We ran GGA-PBEsol on Na$_4$In$_4$As$_3$P (space group P1) and found that its calculated minimum direct band gap is 0.381 eV. We ran GGA-PBEsol on CuAuSn (space group I4/mmm) and found that its average DOS within approximately ±0.2 eV of the Fermi level is 0.295 states/eV per atom. When MnNi$_6$Ga (space group P-6m2) is calculated with GGA-PBEsol, the total magnetic moment per atom is 0.63 μB/atom. We ran GGA-PBEsol on Ba1 Ca1 Hg1 P2 (space group Cmc2$_1$) and found that its average electron effective mass is 0.17 m₀. We ran PET-OMat-S (machine-learned potential) on Mn$_4$Ru$_8$SbAs$_3$ (space group Pm-3m) and found that its V/N is 14.1 Å3/atom. Experiment gives Ni0.75Pd0.25 (alloy, Fm-3m) a saturation moment per atom of 0.59 μB. We ran r2SCAN meta-GGA on PdNi3 (space group Imm2) (spins ferromagnetic) and found that its total magnetic moment per atom is 0.66 μB/atom. We ran r2SCAN-L on CuSb2PtO6 (space group R3) and found that its calculated band-gap energy is 0.00 eV. When C$_{46}$H$_{26}$Br$_6$N$_8$O$_{12}$ (space group P-1) (pressure: 3 GPa) is calculated with rVV10, the V/N is 9.9 Å3/atom. When Cu$_2$MnZrS$_4$ (space group Fmm2) is calculated with HSE06 hybrid DFT, the reciprocal of the direction-averaged inverse hole effective mass is 1.456 m₀ and the maximum local spin moment is 4.443 μB. When CsCrTe$_2$ (space group R3m) is calculated with DFT-LDA (remark: without LO-TO splitting), the highest phonon wavenumber at q = 0 (without LO–TO splitting) is 220 1/cm. We ran PET-OMAD-S (machine-learned potential) on YAu$_4$Hg$_2$ (space group I4/mmm) and found that its shear modulus (VRH average) is 18.82 GPa, its VRH-averaged elastic modulus E is 53.52 GPa, its elastic constant C$_{11}$ is 152.6 GPa, its elastic constant C$_{12}$ is 97.34 GPa, its elastic constant C$_{13}$ is 86.37 GPa and its elastic constant C$_{33}$ is 189.9 GPa. When In$_2$AlAs$_3$ (space group Cmcm) (in the unit cell of In$_2$AlSb$_3$) is calculated with DFT-LDA, the average DOS within approximately ±0.4 eV of the Fermi level is 0.534 states/eV per atom.